First-principles data

Formula	Symmetry	Case	Theory	Calculated band gap [eV]	lab value
Sc3Au2AlZn3	Cm	-	optB86b-vdW	0.00	-
CaPb2Br6	C2/m	-	sX-LDA	3.77	-
TaSn2SSe5	Cm	2D sheet, 2L	HSE12	0.00	-
SiGeO4	Cmmm	(010) facet, thickness t = 9.2 Å	r²SCAN+rVV10	2.57	-
Pd3AgZn	C2/m	(001) facet, thickness t = 7.0 Å	HSE06	0.00	-
HfTi2SiO8	Imm2	-	LDA	1.67	-
alpha-copper(I) tetrabromoaluminate	-	(101) facet, thickness t = 15.0 Å	HSE06	4.07	bulk CuAlBr4 (P-42c): optical gap 4.39 eV (powder, diffuse reflectance onset)
Y6Ru5Ag	-	(001) film, about 7 Å thick ({110} on the underlying cubic axes), with Fe for the outermost Ru	HSE06	0.00	-
Cd2MgZnTe4	Amm2	-	HSE06	1.87	-
Ba2CdP2	Cmc21	(100) facet, thickness t = 8.9 Å	GAM	0.60	-
Cs2InCl5	I4mm	-	r²SCAN	4.11	-
Hg2ZnSTe2	I-4m2	(100) facet, thickness t = 8.7 Å	HSE06	1.33	-